InGa5N2As4 (Pm, monoclinic)
functional: PBE0
remark: doubtful
theoretical widest gap near the Fermi level: 0.203 eV
theoretical gap between filled and empty levels: 0.203 eV

Mg3CdZn4S8 (P3m1), Li substituting for Mg (site 1 of 3), 1 in 9
functional: HSE06
theoretical widest gap near the Fermi level: 3.058 eV
theoretical gap between filled and empty levels: 0.000 eV

CoCl3, sheet
functional: HSE06+SOC
theoretical widest gap near the Fermi level: 3.570 eV
theoretical gap between filled and empty levels: 3.570 eV

cubic BaSi2, Lu incorporated on the Ba sublattice (LuBa), 1 out of 8
functional: HSE06
theoretical widest gap near the Fermi level: 0.402 eV
theoretical gap between filled and empty levels: 0.000 eV
observed: undoped BaSi2 (phase not stated): band gap 1.3 eV (approximate value)

Pb2SSe (Pm, monoclinic)
functional: B3PW91
theoretical widest gap near the Fermi level: 1.045 eV
theoretical gap between filled and empty levels: 1.045 eV
observed: PbS0.5Se0.5 (alloy, Fm-3m): band gap 0.33 eV (300 K)

MgLa2SiO6 (R-3), Cu substituting for Mg, 1 in 7
functional: HSE06
remark: doubtful
theoretical widest gap near the Fermi level: 3.305 eV

Bi2InFeO6 (R3, rhombohedral), neutral vacant Bi site (VBi) (site 1 of 2), 30-site supercell
functional: HSE06
theoretical widest gap near the Fermi level: 0.799 eV
theoretical gap between filled and empty levels: 0.000 eV
net spin moment of the cell: 12 μB
largest spin moment on one atom: 4.193 μB

GeS2 (Fdd2, orthorhombic), Ir incorporated on the Ge sublattice (IrGe) (site 1 of 2), 8.33% Ir doping
functional: HSE06
theoretical widest gap near the Fermi level: 1.494 eV
theoretical gap between filled and empty levels: 1.494 eV
net spin moment of the cell: 1 μB
largest spin moment on one atom: 0.418 μB
observed: undoped GeS2 (amorphous): optical gap 3.15 eV

KCrS2O8 (P-3, trigonal), vanadium incorporated on the S sublattice, 1 out of 6
functional: WC
theoretical widest gap near the Fermi level: 1.750 eV
theoretical gap between filled and empty levels: 0.000 eV

In3GaAl2P6 (Cm, monoclinic), neutral P-on-Al antisite (PAl) (site 2 of 2), 36-site supercell
functional: HSE06
theoretical widest gap near the Fermi level: 0.702 eV
theoretical gap between filled and empty levels: 0.688 eV

alpha-SnF2, neutral interstitial H atom (H_i), 48-site supercell
functional: DD-RSH-CAM
theoretical widest gap near the Fermi level: 2.483 eV
theoretical gap between filled and empty levels: 2.217 eV
net spin moment of the cell: 1 μB
largest spin moment on one atom: 0.118 μB

RbK2IrH6 (Fm-3m, cubic), Cs incorporated on the Rb sublattice (CsRb), 1 out of 4
functional: DD-RSH-CAM
theoretical widest gap near the Fermi level: 6.321 eV
theoretical gap between filled and empty levels: 6.321 eV

double perovskite Sr2AlTaO6 (Fm-3m, cubic), Ga incorporated on the Al sublattice (GaAl), 1 out of 4
functional: optB88-vdW
theoretical widest gap near the Fermi level: 3.791 eV
theoretical gap between filled and empty levels: 3.791 eV

In5Al3P2As6 (Cm, monoclinic), C incorporated on the P sublattice (CP) (next to 2 Al and 2 In), 1 out of 4
functional: HSE06
theoretical widest gap near the Fermi level: 1.027 eV
theoretical gap between filled and empty levels: 0.000 eV

AlBN2 (R3m, rhombohedral), neutral vacant Al site (VAl), 64-site supercell
functional: r²SCAN
theoretical widest gap near the Fermi level: 1.818 eV
theoretical gap between filled and empty levels: 1.246 eV

calcite-type AlBO3, Ni incorporated on the Al sublattice (NiAl), 1 out of 8
functional: LDA
theoretical widest gap near the Fermi level: 4.142 eV
theoretical gap between filled and empty levels: 0.000 eV

Sr2MnSi2O7 (P-42_1m, tetragonal), neutral vacant Mn site (VMn), 48-site supercell
functional: PBE0-1/3
theoretical widest gap near the Fermi level: 4.091 eV
theoretical gap between filled and empty levels: 4.091 eV
net spin moment of the cell: 13 μB
largest spin moment on one atom: 4.277 μB

alpha-cristobalite GeO2, neutral vacant Ge site (VGe), 24-site supercell
functional: LDA
remark: doubtful
theoretical widest gap near the Fermi level: 1.343 eV
observed: undoped GeO2 (rutile, P42/mnm): band gap 4.68 eV (10 K, optical absorption)

InGa3N4 (P-4m2, tetragonal)
functional: M06-SX
theoretical widest gap near the Fermi level: 2.365 eV
theoretical gap between filled and empty levels: 2.365 eV
observed: InGa3N4 (alloy, P63mc): band gap 2.55 eV (film, 105 nm, 295 K, optical transmission)

zinc-blende InP
functional: B1WC
theoretical widest gap near the Fermi level: 1.325 eV
theoretical gap between filled and empty levels: 1.325 eV
observed: band gap 1.34 eV (zincblende, 300 K, direct)

SrPdPt2O6 (Cmmm, orthorhombic)
functional: SCAN+rVV10
theoretical widest gap near the Fermi level: 0.403 eV
theoretical gap between filled and empty levels: 0.403 eV

MgCd3S2Se2 (Amm2, orthorhombic)
functional: r2SCAN+rVV10
theoretical widest gap near the Fermi level: 1.632 eV
theoretical gap between filled and empty levels: 1.632 eV

TlCdAsBr6 (P312), neutral O interstitial, 27-atom cell
functional: HSE06
theoretical widest gap near the Fermi level: 2.341 eV
theoretical gap between filled and empty levels: 2.341 eV

chalcopyrite AgAlTe₂, Be on the Ag site, 1 in every 10 substituted
functional: HSE06
remark: doubtful: the cells may be in different spin or electronic states, so their differences needn't come from the stated change
theoretical widest gap near the Fermi level: 1.958 eV
observed: undoped AgAlTe2 (chalcopyrite, I-42d): band gap 2.27 eV (300 K)